Calculated properties

(001) Cu5Co2 surface (space group No. 12), 7.6 Å thick film; DFT (PBEsol); calculated energy gap: 0.00 eV
Zn2Mg2S3Se (space group No. 123); r2SCAN meta-GGA; bulk modulus K: 84 GPa
PdSbF6 (space group Fm-3m); DFT (PBEsol); lowest ω_opt(Γ) (< 0 if imaginary): 39.54 cm^-1
ordered SnSe0.25Te0.75 (space group No. 65), Br_{Se} center, substituted fraction x = 1/4; HSE06 hybrid DFT; substitutional energy: 0.22 eV
Y3Ir (space group Pnma), (010) surface, 13.8 Å film; r²SCAN+SOC; WF: 2.85 eV
(101) Ir3Hf2Mg surface (space group No. 123), 6.0 Å thick film; r²SCAN+SOC; WF: 3.81 eV
NiC2N2S2 (space group No. 12); r²SCAN+rVV10; a: 10.39 Å; unit-cell parameter b: 3.603 Å; c-axis lattice parameter: 6.044 Å; density: 2.666 g/cm³; mean NN distance: 1.414 Å; angle β between the conventional lattice vectors a and c: 105.7 degrees [experiment: a = 10.507, b = 3.619, c = 6.163 Å (1.5 K, neutron powder diffraction, on the paper's own axes)]
PbLiNaGeCl6 (space group No. 146); DFT (PBEsol); ε(0): 17.8
La2AsSe (space group P4/mmm), (110) surface, 12.1 Å film; HSE06 hybrid DFT (remark: doubtful: it includes the strain energy of another functional's geometry); specific surface energy: 0.54 J m-2
Ag2In (space group P-6m2), neutral In vacancy (site 3 of 3), 48-atom cell; r²SCAN+D3(BJ)-ATM+SOC (remark: doubtful); mean density of states in a window of roughly ±0.4 eV centred on EF: 0.242 states/eV per atom
ZnAlPS, (11-20) film, about 13 Å thick (on the ordered crystal's own axes), with Sb for the outermost P; DFT (PBEsol); E_vac − E_CBM: 4.02 eV
HgZn2Te3 (space group Cc); MACE-MPA-0 (machine-learned potential); VRH shear modulus G: 17.45 GPa; polycrystalline Young's modulus (Hill): 45.79 GPa; Poisson's ratio (Hill): 0.312; longitudinal wave velocity of the polycrystalline aggregate: 3.218 km s⁻¹; isotropic aggregate VS: 1.682 km s⁻¹; Debye characteristic temperature from elastic data: 176.4 K
(110) Z-phase CrNbN surface, 8.5 Å thick film; r2SCAN meta-GGA; mean NN distance: 2.043 Å; distance between the top and bottom atomic planes of the slab: 6.781 Å; shortest nearest-neighbor distance: 1.981 Å
SrHOCl (space group No. 186), I_{Cl} center, substituted fraction x = 1/8; TPSS (remark: doubtful: it includes the strain energy of another functional's geometry); substitutional energy: 1.26 eV
ordered CdS0.375Se0.625 (space group No. 156), Sb_{Se} center (site 2 of 5), substituted fraction x = 1/15; r²SCAN+rVV10 (remark: doubtful: the moment doesn't fit the electron count, so bands are partly filled on this k-mesh); net spin magnetisation per cell: 0.556 μ_B; maximum site-projected spin moment: 0.167 μ_B
GaCaI3 (space group No. 12); TASK (remark: doubtful); electron band mass: 0.63 m_0
Bi2GeO5 (space group No. 8), N_{O} center (site 3 of 4), substituted fraction x = 1/20; AM05; net spin magnetisation per cell: 1 μ_B; maximum site-projected spin moment: 0.374 μ_B
Cu3Ag3RuCo (space group No. 10); DFT (PBEsol); mean atomic volume: 13.6 A^3/atom
(110) InCuPdHf surface (space group No. 216), 9.1 Å thick film; TM; WF: 4.30 eV
Tl2HgBr4 (space group C2/m), (001) surface, 22.2 Å film; DFT-LDA; ionization potential (IP): 5.90 eV
LiNbO3-type PbZnO3, neutral V_{Pb} center, calculated in a cell of 40 atoms; B1WC; calculated widest DOS gap near the Fermi level EF: 0.312 eV; calculated electronic gap between occupied and empty levels: 0.000 eV; net spin magnetisation per cell: 4 μ_B; maximum site-projected spin moment: 0.687 μ_B
(101) Ti2YS4I surface (space group No. 123), 12.4 Å thick film; DFT (PBEsol); mean density of states in a window of roughly ±0.2 eV centred on EF: 0.493 states/eV per atom
LaTlSSe (space group R3m), (11-20) surface, 4.3 Å film; r2SCAN meta-GGA; ionization potential (IP): 5.05 eV
ordered Sn0.125Ge0.25Si0.625 (space group No. 25), Ga_{Ge} center (site 2 of 2), substituted fraction x = 1/8; r2SCAN meta-GGA; calculated widest DOS gap near the Fermi level EF: 0.405 eV; calculated electronic gap between occupied and empty levels: 0.000 eV